Calculated properties

When GaN (P63mc) is measured, the static permittivity is 9 (hexagonal, 298 K). According to DFT (PBEsol), wurtzite gallium nitride has a static dielectric constant of 10.4. Measurements on CdO (monteponite, Fm-3m) find a bulk modulus of 148 GPa (298 K, isothermal, K' fixed at 4). According to DFT (LDA), wurtzite cadmium oxide has a bulk modulus K of 110 GPa. According to MACE-MPA-0 (machine-learned potential), CaF2 (Fm-3m) (-1% uniaxial strain along [001]) has a lowest zone-center optical phonon frequency (negative if imaginary) of 211.9 cm^-1. At the DFT (PBE) level, Ba2RuSnO6 (P4/mmm, no. 123) (uniaxial strain ε = -2% along [100]) shows an average volume per atom of 13.8 Å³ per atom. At the CHGNet 0.3.0 (machine-learned potential) level, the gallium aluminum arsenide Ga$_{2}$AlAs$_{3}$ (P3m1) shows an average volume per atom of 23.7 Å³ per atom. According to MACE-MPA-0 (machine-learned potential), the tantalum niobium nitride Ta$_{2}$Nb$_{5}$N$_{7}$ (C2/m) has a lowest zone-center optical phonon frequency (negative if imaginary) of -79.57 cm^-1. At the PET-OMat-S (machine-learned potential) level, the lanthanum manganese iron oxide La$_{2}$MnFeO$_{6}$ (Fm$\bar{3}$m) shows an average volume per atom of 12.1 Å³ per atom. According to MS2, an atomically thin sheet of ZrPtS$_{2}$Se$_{2}$ (uniaxial strain ε$_{xx}$ = +1.5%, x ∥ shortest lattice vector) has a harmonic average of the effective mass of holes over crystal directions of 0.588 m₀, a strain energy of 1.842 meV atom⁻¹ and an in-plane uniaxial stress (+ tensile, − compressive) of 1.183 N/m. According to DFT (PBEsol), PbSi$_{3}$C$_{4}$ (P$\bar{4}$3m) has a harmonic average of the effective mass of holes over crystal directions of 0.616 m₀, a polycrystalline shear modulus in the Voigt-Reuss-Hill approximation of 133.9 GPa, an aggregate Young's modulus Y (VRH) of 324.5 GPa, a highest zone-center phonon frequency of the computed cell of 745.2 cm^-1 and an energy relative to the Amm2 ordering of -32.27 meV atom⁻¹. According to vdW-DF2, Li$_{4}$SiGeO$_{6}$ (Cm) (uniaxial strain ε = +2.4% along [001]) has a harmonic average of the effective mass of holes over crystal directions of 3.266 m₀, a strain energy of 2.169 meV atom⁻¹ and an applied uniaxial stress (σ > 0 for tension) of 2.681 GPa. According to DFT (LDA), KScO2 (R-3m) (remark: without LO-TO splitting) has a top zone-centre optical mode of 540 cm^-1. According to PBE+D3, cubic perovskite rubidium zinc fluoride (+1% (110) biaxial strain) has an effective mass of electrons of 0.45 m₀. At the optB88-vdW level, TiAlAs (Fdd2) (+3.6% biaxial strain in the (001) plane) shows an average volume per atom of 17.1 Å³ per atom. At the DFT (LDA) level, AgCu2Au (P3m1) (-1.2% biaxial strain in the (10-10) plane) shows a density of states N(E) averaged over approximately E$_{F}$ ± 0.2 eV of 0.282 states/eV per atom and a mean Fermi velocity ⟨v$_{F}$⟩ of 11.66 10⁵ m/s. At the MS2 level, the titanium molybdenum silicide TiMoSi$_{4}$ (Amm2) shows a density of states N(E) averaged over approximately E$_{F}$ ± 0.2 eV of 0.537 states/eV per atom. At the DFT (PBE) level, La2ScGaO6 (P4/mmm) shows an E$_{form}$ of -2.98 eV per atom. Experimentally, Ag0.5Au0.5 (alloy, Fm-3m) has a formation enthalpy of -0.95 kcal/mol, or -0.0412 eV/atom (solid solution). At the DFT (r2SCAN) level, AuAg intermetallic (Fd$\bar{3}$m) (remark: doubtful: it includes the strain energy of another functional's geometry) shows an E$_{form}$ of -0.05 eV per atom. According to DFT (PBE), the hafnium tungsten titanium carbide HfWTi$_{2}$C$_{4}$ (C2/m) (shear strain of +3.6% between the [100] and [010] directions) has a density of states N(E) averaged over approximately E$_{F}$ ± 0.2 eV of 0.306 states/eV per atom, a strain energy of 9.641 meV atom⁻¹ and a stress in shear of 7.967 GPa. According to hybrid DFT (HSE06), SrAl$_{2}$B$_{2}$Se$_{7}$ (R32) has a calculated electronic band gap of 2.83 eV. According to PET-OMat-S (machine-learned potential), NaAuTe (Cmcm) (on the lattice of AgAuTe) (remark: without LO-TO splitting) has a top zone-centre optical mode of 132 cm^-1. Experiment gives ZnS (P63mc) a volume of 19.81 Å³/atom (diffraction). According to DFT (r2SCAN), wurtzite zinc sulfide (P6$_{3}$mc) has an average volume per atom of 19.6 Å³ per atom. According to DFT (PBE), Ga$_{3}$PAs$_{2}$ (P3m1) (+0.5% (0001) biaxial strain) has an average volume per atom of 22.9 Å³ per atom. At the DFT (r2SCAN) level, the lithium palladium antimonide LiPd$_{2}$Sb (Fm$\bar{3}$m) shows a density of states N(E) averaged over approximately E$_{F}$ ± 0.2 eV of 0.382 states/eV per atom and a mean Fermi velocity ⟨v$_{F}$⟩ of 8.581 10⁵ m/s. At the CHGNet 0.3.0 (machine-learned potential) level, Al$_{2}$AsSb (R3m) (-1% (11$\bar{2}$0) biaxial strain) shows an average volume per atom of 26.1 Å³ per atom. According to DFT (PBEsol), PdNiGeSi (Pmn2$_{1}$) has a lattice parameter a of 3.446 Å, a lattice parameter b of 5.456 Å, a length of lattice vector c of 5.914 Å, a crystal density of 7.939 g/cm3, an average nearest-neighbour interatomic distance of 2.363 Å and a min. Ge–1NN distance of 2.401 Å. Experimentally, TiO2 (phase not stated) has a formation enthalpy of -944.7 kJ/mol (298 K). According to DFT (LDA), TiO2 (P42/nmc) has an E$_{form}$ of -3.30 eV per atom. At the DFT (LDA) level, SbB2As3 (P-3m1) shows a density of states N(E) averaged over approximately E$_{F}$ ± 0.4 eV of 0.313 states/eV per atom. According to DFT (PBE), Hg$_{2}$SSe (P3m1) (-2.4% (0001) biaxial strain) has a strain energy of 8.316 meV atom⁻¹ and a mean biaxial stress (tension positive) of -1.940 GPa. According to DFT (PBE), ScCr2Si3 (I4/mmm) has a net magnetization of 0.14 μB/atom. As measured, unstrained Ba2YNbO6 (Fm-3m) has a band gap of 3.8 eV (powder, diffuse reflectance). At the DFT (LDA) level, double perovskite BYNO (-1% (111) biaxial strain) shows a calculated electronic band gap of 2.99 eV. At the WC level, the hafnium titanium vanadium nitride HfTi$_{3}$V$_{2}$N$_{6}$ (Pmm2) (remark: doubtful: it includes the strain energy of another functional's geometry) shows an E$_{form}$ of -1.60 eV per atom. At the DFT (PBE) level, Co2PtNi (Pmmm) shows a density of states N(E) averaged over approximately E$_{F}$ ± 0.2 eV of 1.140 states/eV per atom, a mean Fermi velocity ⟨v$_{F}$⟩ of 2.827 10⁵ m/s, a spin polarization near the Fermi level of -72.19 %, a largest on-site spin moment of 1.805 μ_B, a direction-averaged Drude plasma frequency of 5.963 eV and a ρ$_{0λ}$ averaged over transport directions of 6.883 10⁻¹⁶ Ω m².